r2SCAN gives SiO2 (Ibam) a V/N of 13.7 Å³ per atom. In experiments on SiO2 (P3221), the volume is 12.58 Å³/atom (298 K, diffraction).
r2SCAN predicts that TcBe3 (Pm-3m) has a largest atomic magnetic moment of 0.36 Bohr magnetons, a magnetisation μ_0M of 0.13 T, a magnitude of the spin polarization at the Fermi level of 51 % and an energy advantage of parallel spin alignment over the best alternative arrangement of 7 meV per magnetic atom.
HSE06 gives SnSe2 (Fd-3m) a calculated min. direct gap of 1.23 eV. Experiment gives SnSe2 (phase not stated) a smallest direct gap of 1.97 eV (single crystal, 77 K, allowed direct transitions, n-type, optical absorption).
r2SCAN predicts that a (20-1) slab of Na3Li3Lu4O9 (Cm) (remark: may be polar) has a specific surface energy of 1.08 J m-2.
HSE06 gives RbNaAl2Te4 (P4/mcc) a calculated min. direct gap of 2.28 eV.
r2SCAN predicts that a (11-21) slab of Ni4SiB (P-6) (spin-unpolarized) has a specific surface energy of 2.29 J m-2.
r2SCAN predicts that Sc4Zr3NbN8 (I4/mmm) has a V/N of 11.5 Å³ per atom.
r2SCAN gives the (331) surface of RhCuAl2 (Fm-3m) a vacuum work function of 4.61 eV.
r2SCAN gives Mn3GeAs4 (I-42m) a net magnetization of 1.62 μB/atom.
r2SCAN+U gives NaCoO2 (P6_3mc) a formation energy per atom of -1.51 eV/atom.
strained cells' levels (r2SCAN, without spin-orbit coupling) gives beta′-MoO3 (P21/c) (temperature: 900, bands: hse06, carriers: electrons, doping: 19) a CBM deformation potential E_def of 5.6 eV.
Boltzmann equation in r2SCAN+U gives Ba2VWO6 (Fm-3m) (temperature: 300) (remark: without scattering by spins) a κ_l,avg at T = 300 K from r²SCAN+U of 9.00 W/(m K), a r2SCAN+U BTE phonon thermal conductivity κ_ph in the direction of poorest heat conduction at 300 K of 9.02 W/(m K) and a ratio of κ_ph along the most conductive direction to that along the least conductive (300 K, Boltzmann equation, r²SCAN+U) of 1.00.
r2SCAN predicts that Pd5B (P2_1/c) has a photon-energy span of the hyperbolic band of 0.00 eV, a CIE 1976 a,b chroma of 5, a CIE L* of 81, an a* value of 0.00, a b* component in CIE L*a*b* color space of 5 and a lowest plasma energy E_p over electric-field directions of 4.67 eV.
r2SCAN+U predicts that Mg2MnF6 (P-31m) (temperature: 300) (remark: without scattering by spins) has a phonon thermal conductivity κ_ph in the direction where it is highest, from the Boltzmann equation with r2SCAN+U at 300 K of 8.88 W/(m K), an orientation-averaged κ_ph at 300 K with all elements monoisotopic (Boltzmann transport, r2SCAN with a Hubbard U correction) of 8.21 W/(m K), a BTE-calculated LTC along the a axis at 300 K using r2SCAN+U of 8.88 W/(m K), a b-axis κ_L at 300 K from the phonon BTE with r2SCAN+U of 8.88 W/(m K) and a lattice thermal conductivity along the c axis at 300 K (BTE, r2SCAN+U) of 6.78 W/(m K).
r2SCAN gives RbK3Ta4O12 (Im-3m) a V/N of 12.8 Å³ per atom.
r2SCAN predicts that PdIBr (R-3) has a net magnetization of 0.00 μB/atom.